{"formula": "monoclinic MoWO₄", "sg": "Cm, no. 8", "xc": "r2SCAN+D3(BJ)", "formation energy per atom [eV/atom]": -2.05}
{"formula": "Pb2ZrHfO6", "sg": "R3m", "xc": "PBEsol", "remark": "doubtful: it includes the strain energy of another functional's geometry", "formation energy per atom [eV/atom]": -2.62}
{"formula": "monoclinic ZrLi₂O₃", "sg": "C2/c, no. 15", "expt.": "formation enthalpy -1762 kJ/mol (298 K, Kubaschewski's thermochemical tables)", "xc": "MACE-MPA-0 (machine-learned potential)", "formation energy per atom [eV/atom]": -2.83}
{"formula": "cubic Sn₃Si₅", "sg": "P4̄3m, no. 215", "xc": "PBEsol", "formation energy per atom [eV/atom]": 0.13}
{"formula": "AlGaSb2", "sg": "Cm", "xc": "MACE-MPA-0 (machine-learned potential)", "formation energy per atom [eV/atom]": -0.17}
{"formula": "orthorhombic MoCrB₄", "sg": "Immm, no. 71", "xc": "MACE-MPA-0 (machine-learned potential)", "formation energy per atom [eV/atom]": -0.31}
{"formula": "InVC2", "sg": "R3m", "xc": "rSCAN", "remark": "doubtful: it includes the strain energy of another functional's geometry", "formation energy per atom [eV/atom]": 0.50}
{"formula": "monoclinic SnTaS₄", "sg": "P2/m, no. 10", "xc": "PET-OMat-S (machine-learned potential)", "remark": "doubtful: it includes the strain energy of another functional's geometry", "formation energy per atom [eV/atom]": -0.67}